Simulation summary

DFT (PBEsol) gives RbMgCuTe2 [I-4m2] a me* of 0.16 mₑ.
HSE06 hybrid DFT predicts that K₂CaBr₄ [I4/mmm, no. 139] (in the Rb₂CaBr₄ lattice) has a me* of 0.41 mₑ.
AM05+U gives Sr₃PbO₄ [Pm3̄m, no. 221] a me* of 0.32 mₑ.
rSCAN predicts that Be3N2 [P63/mmc] (+3% biaxial strain in the (0001) plane) has a me* of 0.35 mₑ.
HSE06 hybrid DFT predicts that zinc telluride [P6₄22, no. 181] (-2.4% (112̄0) biaxial strain) has a me* of 0.09 mₑ. When unstrained ZnTe (F-43m) is measured, the electron mass is 0.13 m_e.
HSE06+D3(BJ) gives C₁₈H₁₄N₂S₄ [P2₁/c, no. 14] (+1% (100) biaxial strain) (remark: doubtful) a me* of 3.09 mₑ.
DFT (PBEsol) gives K₂TlPO₄ [Imm2, no. 44] (+0.75% (001) biaxial strain) (remark: doubtful) a me* of 0.96 mₑ.
rev-vdW-DF2 predicts that Al₂Te₂S₃ [C2/m, no. 12] has a me* of 0.53 mₑ.
PBEsol+D3(BJ) predicts that Cs2N3I [P4/mbm] has a me* of 0.73 mₑ.
MVS predicts that Mn2SnSe4 [I-42m] has a me* of 0.59 mₑ.
r²SCAN-L gives B₂PAs [R3m, no. 160] (+2.4% biaxial strain parallel to (101̄0), zero out-of-plane strain) a me* of 0.32 mₑ.
EV93 predicts that SrGe₂Te₃ [Immm, no. 71] (remark: doubtful) has a me* of 0.13 mₑ.
HSE06 hybrid DFT predicts that dysprosium disilicate [C2/m, no. 12] has a me* of 0.94 mₑ.
r²SCAN+D3(BJ) predicts that Al₂SSe₂ [P3̄m1, no. 164] has a me* of 0.33 mₑ.
HSE06 hybrid DFT gives NaHCl₂ [Pnnm, no. 58] (under uniaxial strain of +3% in the [010] direction) a me* of 0.43 mₑ.
rVV10 gives C₆H₇NO₃ [P2₁/m, no. 11] a me* of 2.95 mₑ.